Computed values

With PET-OMat-S (machine-learned potential), we obtain for BeCdHg4Zn2Te8 [No. 8] (4 GPa) a volume of 30.2 Å³/atom.
With LDA, we obtain for Mn2Ge [No. 194] (ferromagnetic configuration) (remark: doubtful: it includes the strain energy of another functional's geometry) a formation energy of -0.01 eV/atom.
With HSE06, we obtain for TiGeO4 [I-4] (+1.5% biaxial strain in the (001) plane) a volume of 21.9 Å³/atom.
With PET-MAD-S 1.6+D3(BJ) (machine-learned potential), we obtain for C14H30Cl2N4O8 [P1] (at 1 GPa) (remark: without LO-TO splitting) a highest zone-center phonon frequency of 3467 cm-1.
With GLLB-SC, we obtain for rock-salt baria [No. 225] (+3% shear, axes [001] and [110]) (remark: doubtful) a hole mass (harmonic mean over directions) of 1.104 m_e.
With r²SCAN, we obtain for Cs2OsCl2Br4 [No. 139] a density of 4.612 g/cm³, a mean distance to the nearest neighbour of 2.729 Å, a lattice constant a of 7.643 Å, a lattice constant c of 10.44 Å and a mean distance from the Os site to its 6 nearest neighbours of 2.454 Å.
With PBEsol+DMFT, we obtain for V2Nb2S5Se3 [Pm] a largest lasting moment of a d shell in the paramagnet of 0.794 μB, a largest instantaneous moment of a d shell of 1.950 μB and a mass enhancement of the quasiparticles of 1.533.
Calculations on NiVO4 [No. 74] with HSE06 yield a largest spin moment on one atom of 0.908 μB.
With r²SCAN, we obtain for Mo2Ga2C [No. 194] (-1.6% uniaxial deformation along [0001]) a lattice constant a of 3.068 Å, a lattice constant c of 17.69 Å, a density of 7.909 g/cm³, a mean distance to the nearest neighbour of 2.235 Å, a shortest distance from C to its first shell of neighbours of 2.113 Å and a longest distance from C to its first shell of neighbours of 2.113 Å. In the lab, unstrained Mo2Ga2C (P63/mmc) shows a = 3.031, c = 18.11 Å.
Calculations on OsIn3 [No. 136] with r2SCAN+rVV10 yield a hole mass (harmonic mean over directions) of 0.612 m_e.
Calculations on LuNbSe4 [No. 15] (under biaxial strain of +1% in the (001) plane) with r²SCAN (remark: doubtful: the gap is so narrow that the bands may be crossed or inverted) yield a calculated band gap of 0.07 eV.
Calculations on RbHgNO3Cl2 [P63/mmc] (on the lattice of CsHgNO3Cl2) with r²SCAN yield a mean distance to the nearest neighbour of 1.936 Å and a mean distance from the Rb site to its 12 nearest neighbours of 3.525 Å.
Calculations on VTaFe4 [No. 216] with LDA (VWN) (remark: doubtful) yield a net magnetic moment of 0.70 μB/atom.
Calculations on Fe2Co5 [No. 166] with SevenNet-0 (machine-learned potential) yield a shear modulus (Hill average) of 97.24 GPa, a Young's modulus (Hill average) of 253.9 GPa, an elastic constant C11 of 367.7 GPa, an elastic constant C12 of 153.3 GPa, an elastic constant C13 of 118.3 GPa and an elastic constant C33 of 444.2 GPa.
Calculations on Au4MnS4 [No. 121] with HSE06 yield a density of states within about 0.2 eV of the Fermi level of 0.418 states/eV per atom, a spin polarisation near the Fermi level of 31.36 % and a largest spin moment on one atom of 4.330 μB.
Calculations on AgVS2 [No. 194] with MACE-MPA-0 (machine-learned potential) yield a shear modulus (Hill average) of 32.18 GPa, a Young's modulus (Hill average) of 81.40 GPa, an elastic constant C11 of 91.75 GPa, an elastic constant C12 of 17.74 GPa, an elastic constant C13 of 42.54 GPa and an elastic constant C33 of 166.8 GPa.